Crystal, Symmetry, Theory, Result, experiment
BaCdSi₂O₆, "C2/c, no. 15", DD-r2SCANH with spin-orbit coupling, theoretical bandgap energy 7.19 eV, -
Cs₃BAs₂, "C2/c, no. 15", r2SCAN+rVV10, calculated density 4.04 g cm⁻³; energy relative to competing phases -54 meV per atom; cohesive energy Ec 3.01 eV/atom, "Cs3BAs2 (monoclinic): density = 3.929 g/cm³ (single crystal, X-ray density)"
Bi2CoIrSe2, P21, r2SCAN+rVV10, calculated density 11.43 g cm⁻³; energy relative to competing phases 49 meV per atom; cohesive energy Ec 4.09 eV/atom, -
LiGe4P3, Amm2, r²SCAN, calculated density 3.88 g cm⁻³; cohesive energy Ec 3.55 eV/atom; density of states at the Fermi energy 0.01 per eV per atom, -
AgPSe₃, "C2/m, no. 12", HSE06, theoretical bandgap energy 1.53 eV, -
TiVSi, "Pnma, no. 62", PBE, total magnetic moment per atom 0.00 μB/atom, -
Cu₂GaSe₂I, "P-4m2, no. 115", r2SCAN+rVV10, calculated density 5.76 g cm⁻³; energy relative to competing phases 24 meV per atom; cohesive energy Ec 3.44 eV/atom, -
Rh₃Zn₅, "Pnma, no. 62", r2SCAN+rVV10, shear elastic modulus 57 GPa; elastic modulus (E) 155 GPa, -
elpasolite Rb₂KScF₆, -, r²SCAN, mean energy of the filled rubidium p states -7.17 eV; p-band separation ΔE = E_bottom(F p) − E_top(Rb p) 5.54 eV, -
Mg₂MnH₇, "P-42m, no. 111", r²SCAN, formation energy from the elements -0.19 eV/atom, -
NaCu₄S₄, "P-3m1, no. 164", r²SCAN, formation energy from the elements -0.48 eV/atom, -
KFe₂S₂, "I4/mmm, no. 139", HSE06, theoretical bandgap energy 1.38 eV, -
Cr2O5, I213, r2SCAN+U, total magnetic moment per atom 0.29 μB/atom, -
SrNi₂Ga₂, "I4/mmm, no. 139", r²SCAN, total magnetic moment per atom 0.00 μB/atom, -
rock-salt ytterbium monoxide, -, HSE06, volume 14.5 A^3/atom, volume = 14.35 Å³/atom (diffraction)
Cs3MnO4, I-42m, PBE, volume 24.8 A^3/atom, -